How well do first-principles methods describe Na2C6O6S2Cl4·2H2O (P21/c)?

### Volume
| source | value | notes |
|---|---|---|
| expt. | 13.32 Å³/atom | 153 K, diffraction |
| r2SCAN+rVV10 | 12.97 Å³/atom | calculated |